Benchmark for ordered spinel Li2NiGe3O8

Volume. Calculations give 9.8 Å³/atom with r²SCAN+U. Measurements give 9.84 Å³/atom (diffraction) and 9.78 Å³/atom (diffraction).